Calculated properties

| Formula | Symmetry | System | Functional | Remark | Result | measured |
|---|---|---|---|---|---|---|
| Sn2CGe | P-4m2, tetragonal | - | PET-OMAD-S (machine-learned potential) | - | lowest q = 0 optical phonon frequency ν_opt (minus sign if imaginary) 80.87 cm⁻¹ | - |
| Au2O2Se | I4/mmm | - | LDA | without LO-TO splitting | highest optical phonon frequency at Γ 402 cm⁻¹ | - |
| Fe4Ag3RbF12 | Pm, monoclinic | - | PBE+U | - | formation enthalpy -2.21 eV atom⁻¹ | - |
| chalcopyrite SnMgAs2 | - | - | PET-OMat-S (machine-learned potential) | - | volume 28.6 Å³ per atom | - |
| TiZrBa2O6 | Pmm2, orthorhombic | - | PBEsol | - | maximum first-shell bond length around barium 2.994 Å | - |
| SrSnO2 | P4mm | - | PBE | doubtful: it relaxed to a cell whose proportions differ from the given one's by over 8% | volume 18.7 Å³ per atom | - |
| H2NiO2 | P-3m1 | started as C2/m | rev-vdW-DF2 | - | volume 7.6 Å³ per atom | volume 7.80 Å³/atom (293 K, diffraction) |
| TiSiC2 | P3m1, trigonal | using the HfSiC2 cell parameters | r2SCAN | - | avg. NN distance r_NN 2.008 Å; mean Ti-site bond distance (CN = 4) 2.088 Å | - |
| Ca6TiO8 | Fm-3m | - | SevenNet-0 (machine-learned potential) | - | formation enthalpy -3.04 eV atom⁻¹ | - |
| BiSb3Te6 | R3m, rhombohedral | -0.5% equibiaxial strain in (0001) | SevenNet-0+D3(BJ) (machine-learned potential) | - | volume 31.8 Å³ per atom | - |
| In5AlP6 | Cm | - | r2SCAN | - | a 13.67 Å; b 4.121 Å; lattice constant c 11.66 Å; mass density 4.399 g cm⁻³; avg. NN distance r_NN 2.489 Å; lattice parameter β (conventional cell) 115.2 degrees | - |
| rock-salt AgF | Fm-3m, cubic | - | PBE+D4 | - | average Fermi velocity 2.036 10⁵ m/s | - |